Simulation summary

L12 Fe3Ga (#221) by WC -> net magnetization 1.71 Bohr magnetons per atom
rhombohedral GeSb2Se4 (#160) by r²SCAN -> calculated electronic band gap 0.38 eV
monoclinic Zr2SSe2Te (#6) by vdW-DF-C09 (remark: doubtful) -> DOS within ~0.2 eV of E_F 0.142 states/eV per atom
cubic Al-Co compound Al3Co (#221), (111) face, d_slab = 10.8 Å by MEAM (force field) -> surface energy γ 1.15 J/m^2
6R-tantalum disulphide (#160), neutral Ta-site vacancy (site 1 of 2), calculated in a cell of 24 atoms by r2SCAN+rVV10 -> DOS within ~0.4 eV of E_F 0.485 states/eV per atom
orthorhombic plumbous fluoride, Pb-site Au, 1 in every 8 substituted by GGA-PBE -> ΔE_sub 5.07 eV
tetragonal strontium titanium trioxide (#123), at a (001) biaxial strain of +1% by HSE03 -> calculated widest DOS gap near the Fermi level E_F 2.924 eV, calculated gap between the highest occupied and lowest unoccupied levels 2.924 eV; vs experiment: unstrained SrTiO3 (Pm-3m): band gap = 3.2 eV (bulk)
InGa2P3 (P3m1), Mg substituting for Ga (site 1 of 2), 1 in 8 by r²SCAN -> calculated widest DOS gap near the Fermi level E_F 1.472 eV, calculated gap between the highest occupied and lowest unoccupied levels 0.000 eV
trigonal Ti3Cr3C2N4 (#156) by LDA -> formation energy per atom -1.11 eV per atom
chalcopyrite copper indium disulfide (#122), (110) face, d_slab = 3.9 Å by WC -> electron affinity χ 4.05 eV; vs experiment: CuInS2 (chalcopyrite, I-42d): electron affinity = 4.04 eV
rhombohedral indium gallium nitride InGaN2 (#160) by PET-OMat-S+D3(BJ) (machine-learned potential) -> formation energy per atom -0.26 eV per atom
tetragonal Zr-Ga compound Zr2Ga (#140) by GGA-PBEsol -> formation energy per atom -0.51 eV per atom; vs experiment: formation enthalpy = -160.2 kJ/mol (powder, high-temperature direct synthesis calorimetry)
TiNbInC (P-6m2) by PET-OMat-S (machine-learned potential) (remark: without LO-TO splitting) -> highest phonon wavenumber at q = 0 (without LO–TO splitting) 637 cm^-1
rhombohedral PtCoOSe (#160), (11-20) face, d_slab = 9.2 Å by GGA-PBEsol -> ⟨d_NN⟩ 2.001 Å, film thickness measured between the outermost atomic centers 8.291 Å, smallest interatomic separation 1.782 Å
trigonal InAlNSb (#156), (11-20) face, d_slab = 5.9 Å by GGA-PBE -> calculated electronic band gap 0.00 eV
orthorhombic monostrontium ruthenate, (001) face, d_slab = 11.2 Å by GGA-PBE (remark: doubtful: differences from other cells or methods may come from unequal k-meshes, smearings or other settings) -> largest atomic spin magnetic moment 1.019 μ_B
orthorhombic tungsten molybdenum selenide W3MoSe8 (#25), Se-site Cl (site 3 of 4), 1 in every 16 substituted by GGA-PBE (remark: doubtful: it includes the strain energy of another functional's geometry) -> ΔE_sub 1.17 eV
tetragonal barium zirconium tin oxide Ba2ZrSnO6 (#123), O-site Cl (next to 1 Sn and 1 Zr), 1 in every 24 substituted by r²SCAN -> calculated widest DOS gap near the Fermi level E_F 3.212 eV, calculated gap between the highest occupied and lowest unoccupied levels 0.000 eV; vs experiment: undoped BaZr0.5Sn0.5O3 (alloy, Pm-3m): band gap = 4.2 eV (UV-vis diffuse reflectance at room temperature)
trigonal Ga4In4AsP3Sb4 (#156) by GGA-PBE -> formation energy per atom -0.19 eV per atom
MgAgAs-type YAuPb, neutral Au on the Y site, 24-atom cell, μ_i = μ_i(pure element) by PET-MAD-S 1.6 (machine-learned potential) -> formation energy 3.65 eV
rhombohedral Ta2BP (#166), neutral interstitial O atom, calculated in a cell of 28 atoms by r²SCAN -> DOS within ~0.4 eV of E_F 0.329 states/eV per atom
tetragonal barium iridium phosphide BaIr2P2 (#139), (101) face, d_slab = 11.3 Å by rSCAN (remark: doubtful: it includes the strain energy of another functional's geometry) -> surface energy γ 0.88 J/m^2
hexagonal tantalum tungsten sulfide TaWS4 (#187), neutral W on the Ta site, calculated in a cell of 24 atoms by PBE+D3(BJ) -> DOS within ~0.4 eV of E_F 0.271 states/eV per atom
monoclinic Ge5SSeTe3 (#8) by SevenNet-l3i5 (machine-learned potential) -> incompressibility 27 GPa